First-principles data

PET-MAD-S 1.6 (machine-learned potential) run on W2MoO9 in Cmmm (remark: without LO-TO splitting) finished: highest optical phonon frequency at Γ = 929 cm^-1
DFT (LDA) run on CoO in P42/mmc (remark: without LO-TO splitting) finished: highest optical phonon frequency at Γ = 642 cm^-1 [measured: CoO (rocksalt, paramagnetic, Fm-3m): highest zone-centre phonon = 335.7 cm⁻¹ (single crystal, 295 K, infrared reflectivity)]
MACE-MPA-0 (machine-learned potential) run on SrBaMn2O5 in Pmmm (remark: without LO-TO splitting) finished: highest optical phonon frequency at Γ = 486 cm^-1
DFT-PBE run on ordered BaZr0.5Ti0.5O3 in Amm2 (remark: without LO-TO splitting) finished: highest optical phonon frequency at Γ = 682 cm^-1
DFT (LDA) run on MoTe2, sheet, +1.2% biaxial strain in its plane (remark: without LO-TO splitting) finished: highest optical phonon frequency at Γ = 298 cm^-1
DFT-PBE run on ordered Ca0.5Sr0.5TiO3 in P4/mmm (remark: without LO-TO splitting) finished: highest optical phonon frequency at Γ = 755 cm^-1
revTPSS run on ReO3-type WO3 (remark: without LO-TO splitting) finished: highest optical phonon frequency at Γ = 574 cm^-1
DFT-PBE run on Cu2In2S3Se in C2 (remark: without LO-TO splitting) finished: highest optical phonon frequency at Γ = 292 cm^-1